Simulation summary

ordered Sn₀.₁Si₀.₄Ge₀.₅ (I4̄m2) / LDA / average volume per atom 21.8 Å^3/atom
PbCuBaO₄ (I4mm), +1.5% biaxial strain in the (100) plane / PBEsol / average volume per atom 14.0 Å^3/atom
Y₃LiS₃TeSe (P6̄) / HSE06@PBE / calculated band-gap energy 2.44 eV
ordered Sc₀.₅Ga₀.₅N (R3̄m) / PBEsol / frequency of the lowest Γ-point optical mode (negative values denote imaginary frequencies) 134.9 cm⁻¹ / average high-frequency dielectric constant 8.986
Ni₃TlF₇ (Imma) / PBE+U / cell parameter a 6.947 Å / length of lattice vector b 11.17 Å / unit-cell edge length c 7.483 Å
AlSc₄Y₃N₈ (Pm) / PBE / average Al-site bond length (6 nearest neighbors) 2.262 Å
Cd6SeTe5 (Cmmm) / PET-MAD-S 1.6 (machine-learned potential) / bulk modulus K 51 GPa
ordered W₀.₅Mo₀.₅S₂, free-standing 2D crystal, +1% uniaxial strain along a shortest lattice vector / PBEsol / calculated band-gap energy 1.78 eV
ReWSe₄ (P6̄m2), at 3 GPa / PBE+D3(BJ) / average volume per atom 18.6 Å^3/atom
GaInYP₃ (C2/m) / PBEsol / average volume per atom 19.9 Å^3/atom
fluorite-type nickel disilicide / PET-MAD-S 1.6 (machine-learned potential) / average volume per atom 12.9 Å^3/atom; vs measured: volume 13.17 Å³/atom (diffraction)
AuAlSe2 (Pmn21), +1.2% uniaxial strain along [100] / LDA / electron effective mass m* 0.27 m_e
Ba3P2O8 (R-3m) / r2SCAN / calculated minimum direct band gap 5.967 eV
MoSeTe (P6̄m2), +2.25% biaxial strain in the (0001) plane, other dimensions held / LDA (remark: doubtful: the gap is so narrow that the bands may be inverted) / directionally averaged hole effective mass (harmonic mean) 0.730 m_e
VWCN (P2/m) / r2SCAN / electronic density of states near the Fermi level (within about 0.2 eV) 0.279 states/eV per atom
SnCoH₃ (Cmcm), +3% uniaxial strain along [001] / PBE / electronic density of states near the Fermi level (within about 0.2 eV) 0.402 states/eV per atom
TaSiAs (P4/nmm), +1% biaxial strain in the (001) plane, other dimensions held / PBEsol / electronic density of states near the Fermi level (within about 0.2 eV) 0.267 states/eV per atom / total energy per atom referenced to zero strain 3.862 meV/atom / ⟨σ∥⟩ (tension positive) 3.920 GPa
Rh₂PtRu₃ (P3m1), -3% biaxial strain in the (0001) plane / LDA (remark: doubtful) / total energy per atom referenced to zero strain 55.20 meV/atom
ordered GaSe₀.₅S₀.₅, free-standing 2D crystal, -0.5% biaxial strain in its plane / r2SCAN / calculated minimum direct band gap 3.176 eV
zinc-blende tungsten mononitride / PBE (remark: doubtful: it includes the strain energy of another functional's geometry) / ΔE (vs. P63mc phase) 404.0 meV/atom
germanium oxide (GeO₂) (I4₁/amd) / PBE0 / calculated band-gap energy 4.99 eV; vs measured: GeO2 (rutile, P42/mnm): band gap 4.6 eV
V₄P₂O (P6̄m2) / LDA / electronic density of states near the Fermi level (within about 0.2 eV) 1.194 states/eV per atom
GaLiAsCl (I2₁2₁2₁), +2% biaxial strain in the (010) plane / PBE / calculated minimum direct band gap 1.228 eV
CdZnS2 (P-4m2), -4.5% uniaxial strain along [100] / r2SCAN / average volume per atom 21.8 Å^3/atom